{"compound": "Cs2Al2As2S", "space_group": "C2/m", "method": "DFT (PBEsol)", "cell volume per atom [A^3/atom]": 29}
{"compound": "BeAuVO4", "space_group": "I-4", "method": "r2SCAN+D3(BJ)", "remark": "doubtful", "electron effective mass [m_0]": 1.27}
{"compound": "SnSi2P3", "space_group": "P1", "method": "r2SCAN+rVV10", "avg. distance from Si to its 3 NNs [Å]": 2.264}
{"compound": "D022 TaAl₃", "method": "DFT (PBEsol)", "remark": "without LO-TO splitting", "maximum zone-center phonon frequency (no LO-TO splitting) [1/cm]": 360}
{"compound": "Lu₂Si₂O₇", "space_group": "C2/m", "method": "HSE06+BSE", "remark": "doubtful", "binding energy E_b of the lowest-energy direct exciton [eV]": 1.039, "lowest dipole-allowed exciton energy [eV]": 5.514, "refractive index at 589 nm including excitonic effects": 1.844, "measured": "Lu2Si2O7 (C2/m): refractive index = 1.74 (Ce-doped)"}
{"compound": "Ca₃In₂Al", "space_group": "Cmmm", "method": "PET-MAD-S 1.6 (machine-learned potential)", "bulk modulus B_0 [GPa]": 36}
{"compound": "Bi₂O₂ClI", "space_group": "P4mm", "method": "DFT (PBEsol)", "theoretical lowest direct bandgap [eV]": 2.007}
{"compound": "K2Ca2SbBi", "space_group": "P4mm", "method": "SCAN", "remark": "doubtful", "directionally averaged hole effective mass (harmonic mean) [m_0]": 2.205}
{"compound": "BaBePH", "space_group": "P3m1", "method": "DFT (r2SCAN)", "electron effective mass [m_0]": 0.88}
{"compound": "InGa₄P₅", "space_group": "R3m", "method": "r2SCAN+SOC", "directionally averaged hole effective mass (harmonic mean) [m_0]": 0.305}
{"compound": "CsRb₄ICl₄", "space_group": "Imm2", "method": "DFT (r2SCAN)", "E_form [eV atom⁻¹]": -2.1}
{"compound": "Hg₄SeTe₃", "space_group": "Pmm2", "method": "PET-MAD-S 1.6+D3(BJ) (machine-learned potential)", "lowest ω_opt(Γ) (< 0 if imaginary) [1/cm]": 16.25}
{"compound": "Zr2VZn", "space_group": "P4/mmm", "method": "TM", "remark": "doubtful: it includes the strain energy of another functional's geometry", "E_form [eV atom⁻¹]": 0.0}
{"compound": "NiC₂N₂SeS", "space_group": "Cm", "method": "mBJ", "maximum site-projected spin moment [μ_B]": 1.618}
{"compound": "CoSi₂", "space_group": "I4/mcm", "method": "DFT (r2SCAN)", "cell volume per atom [A^3/atom]": 12, "measured": "CoSi2 (Fm-3m): volume = 12.87 Å³/atom (diffraction)"}
{"compound": "Ir₃Ga₂Al", "space_group": "P4/mmm", "system": "biaxially strained by +1.5% in the (001) plane", "method": "hybrid DFT (HSE06)", "lowest ω_opt(Γ) (< 0 if imaginary) [1/cm]": 69.33}
{"compound": "MoCdInF₆", "space_group": "P312", "method": "MS-PBEl", "E_form [eV atom⁻¹]": -2.0}
{"compound": "WC-type TaC", "space_group": "P-6m2", "method": "SCAN", "E_form [eV atom⁻¹]": -0.2, "measured": "TaC (Fm-3m): formation enthalpy = -142 kJ/mol, or -0.736 eV/atom (298 K)"}
{"compound": "AuCuIn₄", "space_group": "P4/mmm", "method": "OFR2", "E_form [eV atom⁻¹]": -0.2}
{"compound": "Mg4SSe2Te", "space_group": "Pmm2", "method": "MACE-MPA-0+D3(BJ) (machine-learned potential)", "arithmetic mean of the Voigt and Reuss shear moduli [GPa]": 15.87, "Hill-averaged Young's modulus [GPa]": 43.08, "Poisson's ratio (Voigt–Reuss–Hill average)": 0.357, "aggregate compressional wave velocity V_P [km s⁻¹]": 4.709, "v_t (polycrystal) [km s⁻¹]": 2.220, "Debye temperature (elastic) [K]": 248.8}
{"compound": "trigonal Se", "system": "-0.75% [11̄00] uniaxial strain", "method": "rVV10", "remark": "doubtful: it relaxed to a cell whose proportions differ from the given one's by over 8%", "strain-induced change in total energy [meV per atom]": 0.092, "σ (uniaxial, tension positive) [GPa]": -0.150}
{"compound": "Ni6Ga4AlTl", "space_group": "I4/mmm", "method": "DFT (PBEsol)", "c33 [GPa]": 220.2, "c44 [GPa]": 52.74, "Poisson's ratio (Voigt–Reuss–Hill average)": 0.367, "aggregate compressional wave velocity V_P [km s⁻¹]": 4.864, "v_t (polycrystal) [km s⁻¹]": 2.227, "Debye temperature (elastic) [K]": 321.5}
{"compound": "NiAgSn", "space_group": "I4/mmm", "method": "DFT (PBEsol)", "bulk modulus B_0 [GPa]": 107}
{"compound": "RuNi", "space_group": "P3m1", "method": "SevenNet-l3i5 (machine-learned potential)", "E_form [eV atom⁻¹]": 0.1}
{"compound": "ZrMoC₂", "space_group": "R3m", "method": "hybrid DFT (HSE06)", "cell volume per atom [A^3/atom]": 11}
{"compound": "CsKLuInCl₆", "space_group": "R3", "method": "optB88-vdW", "E_form [eV atom⁻¹]": -2.2}
{"compound": "LuTaSe₄", "space_group": "P2/c", "system": "-2% [010] uniaxial strain", "method": "DFT (r2SCAN)", "theoretical lowest direct bandgap [eV]": 0.900}
{"compound": "zinc-blende InN", "system": "-1% [110] uniaxial strain", "method": "SOGGA11", "theoretical electronic band gap [eV]": 0.0, "measured": "unstrained InN (zincblende, F-43m): band gap = 0.61 eV (direct)"}
{"compound": "KRb₄CuO₂Se", "space_group": "P4/mmm", "method": "DFT (PBEsol)", "bulk modulus B_0 [GPa]": 24}
{"compound": "GdVO₄", "space_group": "I4₁/amd", "method": "hybrid DFT (HSE06)", "E_form [eV atom⁻¹]": -3.1}
{"compound": "Al₂GaAs₃", "space_group": "R3", "system": "using the Al₂GaP₃ cell parameters", "method": "DFT (PBEsol)", "lowest ω_opt(Γ) (< 0 if imaginary) [1/cm]": 42.20, "average high-frequency dielectric constant": 9.964, "zero-frequency electronic refractive index (directional average)": 3.157, "linear birefringence (e-ray index minus o-ray index)": 0.065}
{"compound": "FeCo3Pd2", "space_group": "P2/m", "system": "on the lattice of FeCo3Ni2", "method": "HISS", "average DOS within approximately ±0.2 eV of the Fermi level [states/eV per atom]": 0.243, "spin polarization around the Fermi energy [%]": -28.81, "maximum site-projected spin moment [μ_B]": 3.335}